Computed values

Formula & Symmetry & System & Functional & Remark & Result & expt. \\
\hline
BiFeO3 & R-3c & - & r2SCAN meta-GGA & - & highest spin magnetic moment among all atomic sites 4.075 μB & BiFeO3 (R3c): ordered moment = 3.75 μB (for Fe) \\
BaSrLaRuO6 & R3 & - & rSCAN & not the ground state & highest spin magnetic moment among all atomic sites 2.115 μB & - \\
VFeSb & P6_3/mmc & ε_[1-100] = +3%, uniaxial & WC & doubtful & highest spin magnetic moment among all atomic sites 0.000 μB; spin polarization P close to the Fermi level 9.55 % & - \\
MoVSe4 & P-6m2 & - & rVV10 & - & highest spin magnetic moment among all atomic sites 0.932 μB & - \\
GdCuOSe & P4/nmm & - & GGA-PBEsol & - & highest spin magnetic moment among all atomic sites 6.830 μB & - \\
Cs2MoF5 & P4/mmm & +0.75% equibiaxial strain in (001) & HLE17 & not the ground state & highest spin magnetic moment among all atomic sites 2.664 μB & - \\
orthorhombic CuGeO3 & - & - & HLE17 & not the ground state & highest spin magnetic moment among all atomic sites 0.606 μB & - \\
Ag2CdVTe4 & I-42m & - & HSE03 & - & highest spin magnetic moment among all atomic sites 1.903 μB & - \\
Cu2CoCrO4 & C2/m & - & r2SCAN meta-GGA & - & highest spin magnetic moment among all atomic sites 2.512 μB & - \\
MgVI4 & R-3m & +3.6% uniaxial strain along [11-20], other dimensions held & rVV10 & - & highest spin magnetic moment among all atomic sites 2.792 μB; energy difference ΔE with respect to the unstrained lattice 6.734 meV/atom; stress along the uniaxial loading direction (positive for tension) 1.722 GPa & - \\
Ni2GeO4 & Fd-3m & - & mBEEF & - & highest spin magnetic moment among all atomic sites 1.667 μB & ordered moment = 2.2 μB (spinel, for Ni, neutron diffraction) \\
FeF4 & Cmmm & - & LC-ωPBE & not the ground state & highest spin magnetic moment among all atomic sites 3.246 μB & - \\
TiAlO3 & R-3 & +1% biaxial strain in the (0001) plane, other dimensions held & HSE06 hybrid DFT & doubtful: the cells may be in different spin or electronic states, so their differences needn't come from the stated change & highest spin magnetic moment among all atomic sites 0.862 μB & - \\
NiMoF6 & R-3 & - & WC & - & highest spin magnetic moment among all atomic sites 1.546 μB & - \\
O & P4_2/mnm & at 1.5 gigapascals & HISS & - & highest spin magnetic moment among all atomic sites 0.659 μB & - \\
NiSiO3 & R-3 & ε_[0001] = -2.25%, uniaxial & TASK & - & highest spin magnetic moment among all atomic sites 1.688 μB & - \\
1T-MnO2 & P-3m1 & - & HSE06 hybrid DFT & - & highest spin magnetic moment among all atomic sites 2.822 μB & MnO2 (rutile, P42/mnm): ordered moment = 2.34 μB (for Mn, neutron scattering) \\
CsAuMnTe2 & Cmme & lattice fixed to that of CsAuHgTe2 & r2SCAN+rVV10 & - & highest spin magnetic moment among all atomic sites 4.550 μB & - \\
CrTiSi3C5 & P3m1 & +1% equibiaxial strain in (0001) & GGA-PBEsol & - & highest spin magnetic moment among all atomic sites 1.709 μB; energy difference ΔE with respect to the unstrained lattice 2.931 meV/atom; mean in-plane stress σ∥ (positive = tensile) 4.236 GPa & - \\
AcCuF6 & C2/m & at 10 gigapascals & HISS & - & highest spin magnetic moment among all atomic sites 1.366 μB & - \\
Rb2VMnF6 & Fm-3m & - & r2SCAN meta-GGA & - & highest spin magnetic moment among all atomic sites 4.413 μB & - \\
NbVF6 & I4/mmm & - & HSE06 hybrid DFT & - & highest spin magnetic moment among all atomic sites 2.404 μB & - \\
MnZn3Se4 & P-43m & - & revTPSS & - & highest spin magnetic moment among all atomic sites 4.114 μB & - \\
Cd4MnSe2Te3 & Imm2 & - & DFT-LDA & not the ground state & highest spin magnetic moment among all atomic sites 4.188 μB & - \\
TaV2MoO6 & R3 & at 2.5 gigapascals & r2SCAN meta-GGA & doubtful & highest spin magnetic moment among all atomic sites 2.083 μB & - \\
Ba2FeTaO6 & Fm-3m & on the lattice of Ba2AlTaO6 & HSE06 hybrid DFT & - & highest spin magnetic moment among all atomic sites 4.182 μB & - \\
NaBVO4 & I-4 & - & HSE06 hybrid DFT & - & highest spin magnetic moment among all atomic sites 0.806 μB & - \\
In2CrN3 & C2/m & - & PBEsol+SOC & - & highest spin magnetic moment among all atomic sites 2.830 μB; max. abs. orbital moment on a single atom 0.037 μB & - \\
FeVF6 & Fm-3m & - & LDA+U & not the ground state & highest spin magnetic moment among all atomic sites 4.357 μB & - \\
La6IrO12 & R-3 & ε = +2.4% along [0001], all other strain components zero & r2SCAN meta-GGA & - & highest spin magnetic moment among all atomic sites 1.407 μB; energy difference ΔE with respect to the unstrained lattice 5.545 meV/atom; stress along the uniaxial loading direction (positive for tension) 4.386 GPa & - \\
ZnNiO2 & Pmmm & - & DD-r2SCANH & - & highest spin magnetic moment among all atomic sites 1.662 μB & - \\
Rb2NbMnF6 & Fm-3m & - & TPSSh & - & highest spin magnetic moment among all atomic sites 4.602 μB & - \\